Simulation summary

crystal & symmetry & method & result & experiment \\
\hline
Cr2TiTe4 & C2/m & r2SCAN+rVV10 & sizes of spin moments (with spin-orbit coupling, Cr) 3.39 μB; sizes of spin moments (with spin-orbit coupling, Ti) 1.17 μB; sizes of spin moments (with spin-orbit coupling, Te) 0.15 μB; net spin moment (with spin-orbit coupling) 8.04 μB per formula unit & - \\
monoclinic C$_{13}$H$_{14}$Cl$_{2}$CoN$_{2}$ & #11 & r2SCAN+rVV10 shifted to the HSE06 gap & refractive index at 589 nm (at 38° from a) 1.64; refractive index at 589 nm (along b) 1.76; refractive index at 589 nm (at 40° from c) 1.80 & - \\
monoclinic AcCs$_{2}$NpSe$_{4}$ & #10 & r2SCAN+rVV10 & effective density of valence states at 300 K 3e+19 per cm³; distance to the next valence band of its spin 0.17 eV; distance to the valence top of the other spin 1.61 eV & - \\
double perovskite AlCa$_{2}$O$_{6}$Ta & - & r²SCAN & electron mass (at 13° from the normal to the ab plane) 1.4 m_e; electron mass (along b) 2.1 m_e; electron mass (at 13° from a) 2.4 m_e & - \\
orthorhombic Au$_{9}$Ga$_{2}$Sr$_{3}$ & #71 & r²SCAN & resistivity times mean free path along worst axis 24.1 ×10⁻¹⁶ Ω m² & - \\
monoclinic SbSc$_{4}$Te$_{4}$ & #12 & r2SCAN+rVV10 & interband ε2 (3 eV) 10; interband ε2 (5 eV) 6.7 & - \\
tetragonal InMoPd$_{6}$ & #123 & r²SCAN & bulk modulus 184 GPa & - \\
orthorhombic Ag$_{2}$Cl$_{4}$HNa & #42 & r²SCAN & field gradient Vzz (Na) -0.55 ×10²¹ V/m²; field gradient's asymmetry (Na) 0.90; quadrupole coupling size (Na) 1.38 MHz; highest NQR line (Na) 0.779 MHz; field gradient Vzz (Ag) 4.95 ×10²¹ V/m²; field gradient's asymmetry (Ag) 0.52 & - \\
hexagonal Fe$_{2}$In$_{9}$Sr & #191 & r²SCAN & log moment slope with log volume 1.59; hydrostatic bulk modulus 48.6 GPa & - \\
GaCr3HfSe8 & R3m & r²SCAN & electron mass (in the ab plane) 0.25 m_e; electron mass (along c) 0.70 m_e & - \\
cubic EuH$_{3}$Li & #221 & r²SCAN & sunlight absorbed by an opaque piece 82 %; daylight through a 10 nm film 74 %; mean interband ε2 from 800 to 2500 nm 4.4 & - \\
CsBaNiCl6 & I-4m2 & HSE06 & sizes of the largest moments within atomic spheres (Ni) 1.08 μB & - \\
tetragonal Co$_{2}$LaP$_{2}$ & #129 & r²SCAN & net magnetic moment 0.17 μB/atom & Co2LaP2 (I4/mmm): net moment = 0.184 μB/atom (at 2 K, from Arrott plots of the magnetisation, on a single crystal) \\
trigonal AcNiO$_{6}$Ru & #149 & HSE06 & sizes of the largest moments within atomic spheres (Ru) 1.61 μB; sizes of the largest moments within atomic spheres (O) 0.13 μB & - \\
rhombohedral Cl$_{6}$Na$_{2}$SbTl & #146 & r2SCAN+rVV10 & hole mass (in the ab plane) 1.7 m_e; hole mass (along c) 1.8 m_e & - \\
rhombohedral Cs$_{3}$NpS$_{8}$Sc$_{3}$ & #166 & r2SCAN+rVV10 & electron mass (in the ab plane) 2.4 m_e & - \\